Calculated properties

Compound	Space group	Case	Theory	Remark	Result	lab value
gallium(III) sulfide	R3̄c, #167	-	PET-MAD-S 1.6 (machine-learned potential)	-	volume per atom 18.1 A^3/atom	Ga2S3 (Cc): volume = 21.34 Å³/atom (294 K, diffraction)
Ni₂YSi₂	I4/mmm, #139	-	PBEsol	-	electronic DOS in a window of about ±0.2 eV centered on the Fermi energy 0.606 states/eV per atom; polarization-averaged intraband plasma energy 5.029 eV; ab-plane unscreened plasma frequency 4.508 eV; Drude ħω_p (c-axis component) 5.935 eV; directionally averaged resistivity–mean free path product 9.754 10⁻¹⁶ Ω m²; ρλ perpendicular to the c-axis 11.41 10⁻¹⁶ Ω m²	-
VHfO₄	I4₁md, #109	-	r2SCAN	doubtful: it includes the strain energy of another functional's geometry	formation energy from the elements -3.20 eV per atom	-
TiSiC₂	P3m1, #156	-	PBEsol	-	lattice constant a 3.194 angstrom; cell parameter along the c axis 21.04 angstrom; mass per unit volume 3.572 g/cm3; average nearest-neighbour interatomic distance 1.931 angstrom; shortest Ti–neighbor distance in the first coordination shell 1.974 angstrom; distance from titanium to the furthest atom in its first coordination sphere 2.087 angstrom	-
PdSrO₂	P4/mmm, #123	+2% biaxial (100) strain at constant perpendicular cell length	AM05	-	electronic DOS in a window of about ±0.2 eV centered on the Fermi energy 0.570 states/eV per atom; average Fermi velocity 2.484 10⁵ m/s	-
Sb3GaSe4Te2	-	sheet, +1.5% biaxial strain in its plane	PET-OMAD-S+D3(BJ) (machine-learned potential)	-	lowest optical phonon frequency at Γ (imaginary shown as negative) 27.68 cm⁻¹	-
cubic SrTiO3	Pm-3m	-1% biaxial strain in the (001) plane	HSE06	-	theoretical VBM–CBM gap 3.25 eV	unstrained SrTiO3 (perovskite, Pm-3m): band gap = 3.25 eV (ellipsometry)
Sn₂CdSSe₂	P3m1, #156	keeping the PbSn₂SSe₂ lattice	PET-OMAD-S (machine-learned potential)	doubtful: a control may not isolate what it is meant to, or may not be quite as described	c11 44.60 GPa; c12 32.31 GPa; c13 4.93 GPa; c33 11.29 GPa; c44 -10.23 GPa	-
AsTe	Fm3̄m, #225	[111] axis strained by +2.4%, remaining dimensions unchanged	CHGNet 0.3.0 (machine-learned potential)	-	total energy per atom referenced to zero strain 3.991 meV per atom; uniaxial stress σ (positive in tension) 1.542 GPa	-
CoNi2Al3	P2/m	-	LDA	doubtful: it includes the strain energy of another functional's geometry	energy relative to the ordered P21/m structure 2.679 meV per atom	-
B1 tantalum carbide	-	-	LDA	-	electronic DOS in a window of about ±0.2 eV centered on the Fermi energy 0.310 states/eV per atom; average Fermi velocity 9.666 10⁵ m/s	-
L10 PtNi	P4/mmm	at 16 GPa	PBEsol	-	volume per atom 12.1 A^3/atom	-
Al₂In₄N₃Sb₃	P3m1, #156	-	PBE+D3	-	formation energy from the elements 0.15 eV per atom	-
Al₂Pt₈Te	P4/mmm, #123	-	SevenNet-0 (machine-learned potential)	-	formation energy from the elements -0.54 eV per atom	-
Cd₂Au₃	C2/m, #12	-	r2SCAN+rVV10	-	theoretical VBM–CBM gap 0.00 eV	-
In₆Se₇	P2₁/m, #11	-	PET-OMAD-S (machine-learned potential)	without LO-TO splitting	highest Γ-point phonon frequency 213 cm⁻¹	-
La₂CH₂	I4̄m2, #119	under an applied pressure of 2 GPa	r2SCAN	-	dilatation ΔV/V -5.965 %	-
pyrite-type magnesium ditelluride	-	-	r2SCAN	-	volume per atom 29.5 A^3/atom	volume = 28.89 Å³/atom (diffraction)
D022 vanadium trialuminide	I4/mmm, #139	-	LAK	doubtful	electronic DOS in a window of about ±0.2 eV centered on the Fermi energy 0.153 states/eV per atom	-
TiBa₃O₅	I4/mcm, #140	-	r2SCAN	-	theoretical VBM–CBM gap 3.13 eV	-
Al₈Mn₄Lu	I4/mmm, #139	-	PBEsol	-	lattice constant a 8.671 angstrom; cell parameter along the c axis 4.876 angstrom; mass per unit volume 5.532 g/cm3; average nearest-neighbour interatomic distance 2.549 angstrom; shortest Lu–neighbor distance in the first coordination shell 2.949 angstrom; distance from lutetium to the furthest atom in its first coordination sphere 3.299 angstrom	-
Pd₂EuC₂	Fddd, #70	-	PBE+U	-	lattice constant a 6.505 angstrom; lattice parameter b 9.514 angstrom; cell parameter along the c axis 9.823 angstrom	-
Mo2AgTe4	Fd-3m	-	PET-OMat-S (machine-learned potential)	-	formation energy from the elements 0.07 eV per atom	-
Co₂CaSrO₄	I4/mmm, #139	+1.5% (110) biaxial strain	MACE-MPA-0 (machine-learned potential)	-	total energy per atom referenced to zero strain 2.233 meV per atom; direction-averaged in-plane stress σip (positive for tension) 1.739 GPa	-
silicon carbide	P6̄m2, #187	-	LDA	without LO-TO splitting	highest Γ-point phonon frequency 1027 cm⁻¹	SiC (3-layer polytype, F-43m): highest zone-centre phonon = 795 cm⁻¹ (Raman)
Ni2In-type InCu₂	-	-	optB88-vdW	doubtful: it includes the strain energy of another functional's geometry	formation energy from the elements 0.12 eV per atom	formation enthalpy = -24 kJ/mol (η)
silica	P1, #1	-	non-SCC DFTB (tight binding)	-	volume per atom 16.2 A^3/atom	volume = 14.74 Å³/atom (diffraction)
sodium niobate	R3m, #160	+1.5% (0001) biaxial strain	r2SCAN	-	volume per atom 12.7 A^3/atom	unstrained NaNbO3 (Pbcm): volume = 11.88 Å³/atom (diffraction)
AlGaInScS₆	R3, #146	-	GW (G₀W₀@PBE)	-	theoretical min. direct gap 2.635 eV	-
ZrPtP2Cl2	P2/m	-	PBE	-	formation energy from the elements -0.47 eV per atom	-
NbLaBa₂O₆	C2/m, #12	-2% (001) biaxial strain	PET-OMAD-S (machine-learned potential)	-	total energy per atom referenced to zero strain 5.135 meV per atom; direction-averaged in-plane stress σip (positive for tension) -2.701 GPa	-
anatase titanium dioxide	-	shear strain of +1.5% between the [110] and [001] directions	PBE	-	total energy per atom referenced to zero strain 0.252 meV per atom; shear stress component 0.550 GPa	-